First-principles data

InSb2S4Cl (C2/m), free-standing 2D crystal, 1L by r²SCAN+D3(BJ) -> calculated energy gap 1.9 eV [observed: bulk InSb2S4Cl (C2/m): band gap 1.8 eV (UV-vis diffuse reflectance)]
ScIn3O6 (R3) by HSE -> calculated energy gap 3.9 eV